VCoSi in #62, +1.5% biaxial strain in the (001) plane / PBEsol / largest Co–ligand distance in the first coordination shell: 2.273 angstrom / lattice strain perpendicular to the (001) planes: -1.101 %
diarsenic trisulfide in #12 / r2SCAN+rVV10 / atomic volume: 21.8 Å³ per atom; vs experiment: As2S3 (P21/c): volume 23.14 Å³/atom (diffraction)
MgHf2O5 in #63, at 2.5 GPa / PBEsol / lattice parameter a: 3.919 angstrom / lattice parameter b: 10.21 angstrom / c-axis lattice parameter: 10.29 angstrom / crystallographic density Dx: 7.441 g/cc / mean nearest-neighbour (NN) spacing: 2.001 angstrom / shortest bond length from O to its first coordination sphere: 1.960 angstrom
Ba2TiSnO6 in #25, -0.75% biaxial strain in the (001) plane / PBE / atomic volume: 13.8 Å³ per atom
NbTiAlC in P63mc / PBEsol / DOS within ~0.4 eV of EF: 0.349 states/eV per atom / E − E(P-3m1 ordering): -23.64 meV/atom
Ba2ZnBi2 in #72, +1.5% biaxial strain in the (010) plane / PBE / atomic volume: 39.5 Å³ per atom; vs experiment: unstrained Ba2ZnBi2 (Ibam): volume 36.96 Å³/atom (200 K, diffraction)
Ge3SnO8 in #10 / PBEsol (remark: without LO-TO splitting) / highest Γ-point phonon frequency: 794 cm^-1
HfZrSe10, freestanding sheet, +1% biaxial strain in its plane / vdW-DF-cx / work function: 5.16 eV
lanthanum(III) oxide in #164, +2.4% biaxial strain in the (10-10) plane, other dimensions held / PET-MAD-S 1.6 (machine-learned potential) / total energy per atom referenced to zero strain: 13.14 meV/atom / mean biaxial stress (tension positive): 5.104 GPa
Re2STe3 in #164 / rev-vdW-DF2 / atomic volume: 22.7 Å³ per atom
alpha-manganese(II) telluride / PBE (remark: doubtful) / atomic volume: 23.8 Å³ per atom; vs experiment: volume 24.89 Å³/atom (diffraction)
MoAl in Cmmm / LDA / atomic volume: 14.7 Å³ per atom
TiSiGe in #12, +1.2% biaxial strain in the (001) plane / PBEsol / atomic volume: 15.1 Å³ per atom
Mg6Zn2BN in #123 / PBE / lattice parameter a: 4.447 angstrom / c-axis lattice parameter: 8.819 angstrom / crystallographic density Dx: 2.870 g/cc / mean nearest-neighbour (NN) spacing: 2.360 angstrom
InAlN2 in #156, -3% uniaxial strain along [0001] / PBEsol / lowest q = 0 optical phonon frequency ν_opt (minus sign if imaginary): 144.9 cm^-1
Sr2ZrSnO6 in P4/m, +2% biaxial strain in the (001) plane, other dimensions held / PBEsol / CBM effective mass: 0.43 m_e
Sb2WO6 in Aea2, -1% biaxial strain in the (010) plane / PBEsol (remark: doubtful) / hole effective mass (harmonic mean over directions): 1.777 m_e
Sn3PbS2Se2, freestanding sheet, -0.75% biaxial strain in its plane / PBEsol / total energy per atom referenced to zero strain: 1.073 meV/atom / avg. in-plane σ2D (tension > 0): -0.490 N/m
B2 TiAu in #221 / PBEsol / DOS within ~0.2 eV of EF: 1.395 states/eV per atom / mean Fermi velocity ⟨vF⟩: 2.713 10⁵ m/s / degree of spin polarisation around EF: 24.54 % / highest spin moment of any atom: 0.519 Bohr magnetons; vs experiment: TiAu (orthorhombic Pmma): ordered moment 0.15 μB (for Ti, neutron diffraction)
ilmenite-type magnesium metatitanate / r²SCAN (remark: doubtful) / CBM effective mass: 3.71 m_e
C14 HfFe2 in P63/mmc, +2.25% uniaxial strain along [0001] / PBE / degree of spin polarisation around EF: -6.73 % / highest spin moment of any atom: 1.846 Bohr magnetons / total energy per atom referenced to zero strain: 4.948 meV/atom / σ_uniaxial (tensile > 0): 5.033 GPa
Hf2Pd in #139, on the lattice of Hf2Cu / PBEsol (remark: doubtful: the cell isn't fully relaxed) / DOS within ~0.2 eV of EF: 1.579 states/eV per atom / mean Fermi velocity ⟨vF⟩: 2.647 10⁵ m/s
CaCr2SnO6 in #5 / r²SCAN / highest spin moment of any atom: 2.930 Bohr magnetons
Ba3Ti2SnO9 in #65, -3% biaxial strain in the (001) plane, other dimensions held / rigid-ion Morse (force field) / total energy per atom referenced to zero strain: 29.96 meV/atom / mean biaxial stress (tension positive): -13.17 GPa
SnPbTi2O6 in #99 / PBE / c13: 41.66 GPa / c33: 46.38 GPa / c44: 26.67 GPa / Poisson's ratio (Voigt–Reuss–Hill average): 0.257 / speed of sound (longitudinal, polycrystalline): 4.239 km s⁻¹ / vt (polycrystal): 2.424 km s⁻¹
FeNiO2 in #12, +2% biaxial strain in the (100) plane / MACE-MPA-0 (machine-learned potential) / atomic volume: 10.4 Å³ per atom
ZnCdTe2 in #115, at 3 GPa / MACE-MPA-0+D3(BJ) (machine-learned potential) / atomic volume: 30.0 Å³ per atom
PbSnTe3 in #160 / rev-vdW-DF2 / lattice parameter a: 4.334 angstrom / c-axis lattice parameter: 30.21 angstrom / crystallographic density Dx: 7.183 g/cc / mean nearest-neighbour (NN) spacing: 3.059 angstrom
tetragonal potassium hexachlorostannate(IV), -3% uniaxial strain along [001] / r²SCAN / lattice parameter a: 7.055 angstrom / c-axis lattice parameter: 10.01 angstrom / crystallographic density Dx: 2.729 g/cc / mean nearest-neighbour (NN) spacing: 2.629 angstrom / shortest bond length from Sn to its first coordination sphere: 2.441 angstrom / largest Sn–ligand distance in the first coordination shell: 2.446 angstrom; vs experiment: unstrained K2SnCl6 (Fm-3m): density 2.7 g/cm³ (specific gravity); unstrained K2SnCl6 (P4/mnc): a = 7.058, c = 9.978 Å (diffraction)
CrZn2Te3 in Imm2, at 6 GPa / SevenNet-0 (machine-learned potential) / atomic volume: 26.8 Å³ per atom
SiGe in #194 / PET-OMAD-S (machine-learned potential) / bulk modulus B: 82 GPa
VMo4 in Fmmm, -3% uniaxial strain along [100] / PBE / atomic volume: 15.1 Å³ per atom